DFT results

Task: estimate the MACE-MPA-0+D3(BJ) (machine-learned potential) result for GeHf2O6 (C2).
Answer: formation energy -2.95 eV per atom

Task: estimate the PBE result for hexagonal Hf$_2$Fe$_3$Si (P6$_3$/mmc, No. 194).
Answer: formation energy -0.58 eV per atom

Task: estimate the PBEsol result for IrNiCu2 (P4mm).
Answer: density 13.16 g/cm³, mean distance to the nearest neighbour 2.507 Å, lattice constant a 2.611 Å, lattice constant c 6.996 Å and mean distance from the Ir site to its 12 nearest neighbours 2.595 Å

Task: estimate the optB86b-vdW result for trigonal TaNbCN (P3m1, No. 156).
Answer: density of states within about 0.2 eV of the Fermi level 0.615 states/eV per atom and mean Fermi velocity 3.672 10⁵ m/s

Q: What does PBEsol give for monoclinic Ni$_3$Cu$_3$InBi (Pm, No. 6)?
A: The density of states within about 0.2 eV of the Fermi level is 0.531 states/eV per atom.

Q: What does PBE+D3(BJ) give for trigonal ordered WS$_{1.5}$Te$_{0.5}$ (P3m1, No. 156) (ε_[1$\bar{1}$00] = -3.6%, uniaxial)?
A: The mean transverse strain is 0.617 %.

Q: What does LDA give for Sc2AlGa2N5 (R3m)?
A: The formation energy is -1.58 eV per atom.

Q: What does r2SCAN give for rhombohedral GeGa$_2$Te$_4$ (R3m, No. 160) (remark: doubtful: it includes the strain energy of another functional's geometry)?
A: The formation energy is -0.16 eV per atom.

Q: What does MACE-MPA-0 (machine-learned potential) give for tetragonal La$_2$AlRuO$_6$ (P4/mmm, No. 123)?
A: The volume is 11.9 Å³ per atom.

Q: What does PBE give for tetragonal ordered InP$_{0.6}$As$_{0.4}$ (I$\bar{4}$m2, No. 119) (remark: doubtful)?
A: The shear modulus (Hill average) is 27.54 GPa, the Young's modulus (Hill average) is 70.43 GPa, the elastic constant C11 is 96.01 GPa, the elastic constant C12 is 23.32 GPa, the elastic constant C13 is 40.46 GPa and the elastic constant C33 is 77.45 GPa.

Q: What does PET-OMat-S (machine-learned potential) give for trigonal HfMoN$_2$ (P$\bar{3}$m1, No. 164)?
A: The shear modulus (Hill average) is 155.2 GPa, the Young's modulus (Hill average) is 391.5 GPa, the elastic constant C11 is 411.3 GPa, the elastic constant C12 is 114.3 GPa, the elastic constant C13 is 237.9 GPa and the elastic constant C33 is 573.9 GPa.

Q: What does LAK give for orthorhombic HfSnO$_4$ (Pmmm, No. 47) (keeping the HfTiO$_4$ lattice)?
A: The hole mass (harmonic mean over directions) is 1.601 m_e.

Q: What does PBEsol give for orthorhombic Fe$_2$PtNi (Pmmm, No. 47) (remark: without LO-TO splitting)?
A: The highest zone-center phonon frequency is 258 cm⁻¹.

Q: What does PBE+U give for orthorhombic LiLuCr$_2$O$_6$ (Pmn2$_1$, No. 31)?
A: The volume is 10.1 Å³ per atom.

Task: estimate the r2SCAN result for GeSi7C8 (R3m) (+1.6% biaxial strain in the (0001) plane).
Answer: volume 10.8 Å³ per atom

Q: What does PBEsol give for a sheet of WTe2?
A: The electron affinity is 3.57 eV.

Task: estimate the PBE result for cubic B$_4$PN$_3$ (P$\bar{4}$3m, No. 215).
Answer: hole mass (harmonic mean over directions) 0.424 m_e, shear modulus (Hill average) 261.2 GPa, Young's modulus (Hill average) 596.6 GPa, elastic constant C11 566.2 GPa and elastic constant C12 133.4 GPa

Q: What does r2SCAN give for Cu?
A: The volume is 11.5 Å³ per atom.
Experiment gives it a volume of 11.60 Å³/atom (diffraction).

Q: What does HSE06+D3(BJ)-ATM give for monoclinic ordered Ga$_{0.25}$Al$_{0.75}$N (Pm, No. 6) ([100], [010] shear strain component = +1.2%)?
A: The calculated smallest direct gap is 4.893 eV.
Experiment gives Ga0.25Al0.75N (alloy, wurtzite, P63mc) a band gap of 5.25 eV (film, 300 K, deep-UV photoluminescence).

Task: estimate the PBEsol result for cubic perovskite BaRuO$_3$ (keeping the BaFeO$_3$ lattice) (remark: doubtful).
Answer: net magnetic moment 0.24 μB per atom
Measurements on unstrained BaRuO3 (3C cubic perovskite, Pm-3m) find a saturation moment per atom of 0.16 μB.

Q: What does PBEsol give for trigonal SiC (P3m1, No. 156)?
A: The lattice constant a is 3.080 Å, the lattice constant c is 12.60 Å, the density is 3.216 g/cm³ and the mean distance to the nearest neighbour is 1.886 Å.
In experiments on SiC (hexagonal, P63mc), the density is 3.2 g/cm³ (300 K).

Task: estimate the SevenNet-l3i5 (machine-learned potential) result for beta-PbO$_2$ (-3% [001] uniaxial strain, lateral dimensions fixed) (remark: without LO-TO splitting).
Answer: highest zone-center phonon frequency 583 cm⁻¹
Experiment gives unstrained PbO2 (P42/mnm) a highest zone-centre phonon of 653 cm⁻¹ (Raman).

Task: estimate the r²SCAN+D3(BJ) result for orthorhombic ordered Sn$_{0.5}$Si$_{0.5}$O$_2$ (Cmmm, No. 65) ([001], [010] shear strain component = +6.75%).
Answer: lowest optical phonon at the zone centre (negative if imaginary) 143.5 cm⁻¹, mean electronic relative permittivity 3.733 and long-wavelength refractive index (mean over directions) 1.932

Q: What does PBEsol give for monoclinic ordered Hf$_{0.25}$Zr$_{0.25}$Ti$_{0.5}$Si (Pm, No. 6)?
A: The formation energy is -0.89 eV per atom.